r2SCAN+D3(BJ) run on Sn₂S₃Se (space group Cm, #8) finished: calculated band gap = 1.42 eV
DFT (PBEsol) run on (11-20) Mg₄AlSb surface (space group R-3m, #166), 4.7 Å thick finished: calculated band gap = 0.39 eV
HSE06@PBE run on (11-20) wurtzite zinc sulfide surface, 3.8 Å thick finished: calculated band gap = 4.31 eV [measured: bulk ZnS (2H, P63mc): band gap = 3.91 eV (2 K, gap at Gamma)]
BLYP run on In₂ScAlO₆ (space group R3, #146) finished: calculated band gap = 2.23 eV
DFT (PBEsol) run on Fe₃Co₅ (space group Amm2, #38) finished: calculated band gap = 0.00 eV
WC run on BaTaO₃ (space group Pm-3m, #221) finished: calculated band gap = 0.00 eV
MS2 run on orthorhombic zinc silicon nitride finished: calculated band gap = 3.52 eV
r2SCAN+rVV10 run on SnPb₃O₄ (space group I4mm, #107), atomically thin sheet, 1-layer finished: calculated band gap = 2.93 eV
rSCAN run on PtPBr (space group P3m1, #156), atomically thin sheet, 2L finished: calculated band gap = 0.94 eV
DFT-LDA run on WSSe (space group R3m), sheet, 4 layers (remark: doubtful: the gap is so narrow that the bands may be crossed or inverted) finished: calculated band gap = 0.07 eV [measured: WSSe (R3m): optical gap = 1.84 eV (film, 1 layer, photoluminescence band centre)]
DFT (r2SCAN) run on Ba2Sc4HfZrO12 (space group Pm) finished: calculated band gap = 3.90 eV
revPBE run on In₂PSb (space group P-4m2, #115) finished: calculated band gap = 0.00 eV
HSE03 run on CuGaW₂O₈ (space group C2/c, #15) finished: calculated band gap = 1.42 eV
DFT (PBEsol) run on platinum digermanide, (010)-oriented film, ca. 12 Å thick, outermost germanium exchanged for lead finished: calculated band gap = 0.00 eV
PBE+D3(BJ) run on MgZn₄S₅, (11-20)-oriented film, around 8 Å in thickness, indices relative to the ordered structure's axes, outermost S exchanged for Te finished: calculated band gap = 2.27 eV
DFT (r2SCAN) run on (0 1 0) PtNiGeSi surface (space group P2₁/m, #11), 5.3 Å thick finished: calculated band gap = 0.00 eV
revPBE run on Mn₂HgS₃ (space group Imm2, #44) finished: calculated band gap = 0.34 eV
HSE06@PBE run on magnesium metasilicate (space group C2/m, #12) finished: calculated band gap = 6.57 eV [measured: MgSiO3 (enstatite, Pbca): band gap = 8.8 eV (300 K, normal-incidence specular reflectance)]
DFT (PBEsol) run on chalcopyrite magnesium silicon arsenide finished: calculated band gap = 1.06 eV [measured: optical gap = 1.83 eV (at an unstated temperature)]
HSE03 run on NiClI (space group R3m, #160), atomically thin sheet, 1-layer finished: calculated band gap = 1.85 eV
hybrid DFT (HSE06) run on Ge₂Si (space group Pmn2₁, #31) finished: calculated band gap = 1.09 eV
HSEsol run on BiSb₃Se₂S₂Te₂, atomically thin sheet finished: calculated band gap = 1.33 eV
DFT (PBEsol) run on Ge2SiN4 (space group P21/m), (010) surface, 7.6 Å film finished: calculated band gap = 1.02 eV
DFT (r2SCAN) run on (1 1 0) Heusler Co₂MnSi surface, 7.9 Å thick finished: calculated band gap = 0.00 eV [measured: bulk Co2MnSi (full-Heusler, Fm-3m): band gap = 0 eV (metallic, no gap)]